Br₅K₂Ni (I4mm)
functional: HSE06 hybrid DFT
volume: 33.5 Å³/atom

MgTe (P42/mnm)
functional: SCAN
volume: 35.0 Å³/atom
measured: MgTe (P63mc): volume = 33.00 Å³/atom (diffraction)

CdCuOS (P4/nmm)
functional: r2SCAN+SOC
volume: 16.2 Å³/atom

ordered SiSe₁.₅S₀.₅ (Fmm2)
functional: PET-OMAD-S (machine-learned potential)
volume: 19.0 Å³/atom

Ba₂CaO₃S₃Zn₃ (R3)
functional: MS1
volume: 20.2 Å³/atom

AsPdZn (F-43m)
functional: HSE06 hybrid DFT
volume: 17.5 Å³/atom

ordered ZrW₀.₅Mo₁.₅ (R-3m)
functional: PET-OMat-S (machine-learned potential)
volume: 18.5 Å³/atom

Al₃CuTi₂W₂ (P4mm)
functional: r2SCAN meta-GGA
volume: 15.1 Å³/atom